DFT results

Calculations on N3 Ti4 (#65) (-0.75% uniaxial strain along [010]) with MACE-MPA-0 (machine-learned potential) yield a lowest ω_opt(Γ) (< 0 if imaginary) of 187.3 cm^-1.

With DFT (r2SCAN), we obtain for PdNb2S4Se2 (C2/m) (remark: doubtful: it includes the strain energy of another functional's geometry) a heat of formation of -0.93 eV per atom.

With r²SCAN-L, we obtain for calcium dioxide (CaO2) (#71) a mean atomic volume of 12.7 A^3/atom.

In the lab, TiIr3 (Pm-3m) at ambient pressure shows a volume of 14.21 Å³/atom (diffraction). Calculations on L12 TiIr3 (Pm-3m) (at 2 GPa) with PET-OMAD-S (machine-learned potential) yield a mean atomic volume of 14.0 A^3/atom.